Simulation summary

## AgCo3 (Pm-3m), on the lattice of RhCo3
MACE-MPA-0 (machine-learned potential) results
speed of sound (longitudinal, polycrystalline): 5.849 km s⁻¹
transverse sound velocity v_t of the polycrystalline aggregate: 3.014 km s⁻¹
elastic Debye temperature θ_D: 439.1 K

## Ti3YN (titanium yttrium nitride) (Pm-3m, #221)
SevenNet-l3i5 (machine-learned potential) results
speed of sound (longitudinal, polycrystalline): 4.951 km s⁻¹
transverse sound velocity v_t of the polycrystalline aggregate: 2.063 km s⁻¹
elastic Debye temperature θ_D: 273.3 K

## cubic CsHgCl3 (Pm-3m)
PBE+D3 results
speed of sound (longitudinal, polycrystalline): 3.256 km s⁻¹
transverse sound velocity v_t of the polycrystalline aggregate: 1.648 km s⁻¹
elastic Debye temperature θ_D: 175.3 K

## CaSi2 (P4332), on the lattice of SrSi2
PBE results
speed of sound (longitudinal, polycrystalline): 5.349 km s⁻¹
transverse sound velocity v_t of the polycrystalline aggregate: 2.666 km s⁻¹
elastic Debye temperature θ_D: 311.0 K

## cubic CdCl3Rb, in the unit cell of CsCdCl3
PET-OMAD-S (machine-learned potential) results
speed of sound (longitudinal, polycrystalline): 3.705 km s⁻¹
transverse sound velocity v_t of the polycrystalline aggregate: 1.989 km s⁻¹
elastic Debye temperature θ_D: 217.2 K

## CCrNV (P4/mmm, #123)
PBEsol results
speed of sound (longitudinal, polycrystalline): 9.009 km s⁻¹
transverse sound velocity v_t of the polycrystalline aggregate: 5.120 km s⁻¹
elastic Debye temperature θ_D: 833.8 K

## cubic perovskite BiKO3
PET-OMat-S (machine-learned potential) results
speed of sound (longitudinal, polycrystalline): 5.258 km s⁻¹
transverse sound velocity v_t of the polycrystalline aggregate: 3.260 km s⁻¹
elastic Debye temperature θ_D: 426.6 K

## Mg4Se3Te (P-43m, #215)
MACE-MPA-0 (machine-learned potential) results
speed of sound (longitudinal, polycrystalline): 4.544 km s⁻¹
transverse sound velocity v_t of the polycrystalline aggregate: 2.282 km s⁻¹
elastic Debye temperature θ_D: 248.8 K

## fcc Au
PET-OMat-S (machine-learned potential) results
speed of sound (longitudinal, polycrystalline): 2.722 km s⁻¹
transverse sound velocity v_t of the polycrystalline aggregate: 0.389 km s⁻¹
elastic Debye temperature θ_D: 50.63 K
lab value: longitudinal speed of sound 3.24 km/s (polycrystal, 295 K), transverse speed of sound 1.2 km/s (polycrystal, 295 K), Debye temperature 165 K (compiled low-temperature limit)

## HgS (mercury sulfide) (F-43m, #216), in the unit cell of HgSe
LDA results
speed of sound (longitudinal, polycrystalline): 2.957 km s⁻¹
transverse sound velocity v_t of the polycrystalline aggregate: 1.685 km s⁻¹
elastic Debye temperature θ_D: 183.7 K
lab value: unstrained HgS (cinnabar, P3121): longitudinal speed of sound 2.4 km/s, transverse speed of sound 1.27 km/s; unstrained HgS (phase not stated): Debye temperature 152 K (calorimetric, extrapolated to 0 K)

## AlAs2Ga2P (Imm2, #44)
r2SCAN results
speed of sound (longitudinal, polycrystalline): 5.753 km s⁻¹
transverse sound velocity v_t of the polycrystalline aggregate: 3.359 km s⁻¹
elastic Debye temperature θ_D: 396.2 K

## rock-salt NSc (Fm-3m, #225)
vdW-DF-cx results
speed of sound (longitudinal, polycrystalline): 9.903 km s⁻¹
transverse sound velocity v_t of the polycrystalline aggregate: 6.168 km s⁻¹
elastic Debye temperature θ_D: 902.9 K
lab value: Debye temperature 721 K

## full-Heusler AlRu2Ta
PBE results
speed of sound (longitudinal, polycrystalline): 6.024 km s⁻¹
transverse sound velocity v_t of the polycrystalline aggregate: 3.394 km s⁻¹
elastic Debye temperature θ_D: 458.0 K

## cubic Mg2Sn
AM05 results
speed of sound (longitudinal, polycrystalline): 4.682 km s⁻¹
transverse sound velocity v_t of the polycrystalline aggregate: 2.729 km s⁻¹
elastic Debye temperature θ_D: 304.8 K
lab value: Debye temperature 240 K

## O4SiTi (F-43m, #216), in the unit cell of ZrSiO4
SevenNet-0 (machine-learned potential) results
speed of sound (longitudinal, polycrystalline): 7.963 km s⁻¹
transverse sound velocity v_t of the polycrystalline aggregate: 4.404 km s⁻¹
elastic Debye temperature θ_D: 506.5 K

## CdPbO3 (cadmium lead oxide) (Pm-3m, #221)
MACE-MPA-0 (machine-learned potential) results
speed of sound (longitudinal, polycrystalline): 4.081 km s⁻¹
transverse sound velocity v_t of the polycrystalline aggregate: 1.926 km s⁻¹
elastic Debye temperature θ_D: 263.1 K